DFT results

## ordered TlOCl0.5Br0.5 [#25]
HSE06+D3 results
lattice constant a: 3.729 Å
lattice constant b: 4.147 Å
lattice constant c: 8.673 Å
density: 6.885 g/cm³
mean distance to the nearest neighbour: 2.350 Å

## COS [#160]
G0W0+BSE results
binding energy of the lowest direct exciton: 4.376 eV
energy of the lowest bright exciton: 7.782 eV
refractive index at 589 nm with excitons: 1.561
experimental value: COS (R3m): refractive index = 1.574 (film, at 670 nm, 50 K, two-angle laser interferometry)

## GeMo2C2Sn [I-4m2]
r2SCAN results
density of states within about 0.2 eV of the Fermi level: 0.651 states/eV per atom

## CaCrBr6 [R-3]
r2SCAN results
density of states within about 0.2 eV of the Fermi level: 0.623 states/eV per atom
spin polarisation near the Fermi level: 84.63 %
shear modulus (Hill average): 11.31 GPa
Young's modulus (Hill average): 29.47 GPa
elastic constant C11: 40.55 GPa
elastic constant C12: 15.05 GPa

## Fe4IrCuGe2 [#115]
MACE-MPA-0 (machine-learned potential) results
bulk modulus: 155 GPa

## ReTiSe4 [#65]
r²SCAN+rVV10 results
calculated band gap: 0.00 eV

## PPbF7 [P-1]
GW (G0W0@PBEsol) results
calculated band gap: 8.49 eV

## Tl3CdBi [P21/m]
PBEsol results
formation energy: 0.02 eV/atom

## BaRhO6Br [#149], constrained to the BaRhO6I lattice
HSE06 results
calculated smallest direct gap: 1.801 eV

## AgGa2S3Br [#8]
HSE06 results
calculated band gap: 2.53 eV

## UFe2Si2 [I4/mmm], +2.25% biaxial strain in the (001) plane, other dimensions held
LDA (VWN) results
density of states within about 0.2 eV of the Fermi level: 0.899 states/eV per atom
spin polarisation near the Fermi level: -1.81 %
largest spin moment on one atom: 0.326 μB

## ordered Zn0.2Cd0.8S0.8Se0.2 [#1]
Stillinger-Weber (force field) results
volume: 24.4 Å³/atom

## Mg4PdHg2 [R-3m]
MACE-MPA-0 (machine-learned potential) results
elastic constant C44: 15.20 GPa
Poisson's ratio (Hill average): 0.319
longitudinal speed of sound in a polycrystal: 3.266 km/s
transverse speed of sound in a polycrystal: 1.684 km/s
elastic Debye temperature: 203.6 K

## BaO4 [P2/m]
r²SCAN-L results
density of states within about 0.2 eV of the Fermi level: 0.731 states/eV per atom

## Co2PtNi [#38]
SevenNet-l3i5 (machine-learned potential) results
shear modulus (Hill average): 58.75 GPa
Young's modulus (Hill average): 161.9 GPa
Poisson's ratio (Hill average): 0.378
longitudinal speed of sound in a polycrystal: 4.853 km/s
transverse speed of sound in a polycrystal: 2.152 km/s
elastic Debye temperature: 314.4 K

## InCrFCl2 [#123], parallel spin alignment
LDA results
volume: 19.0 Å³/atom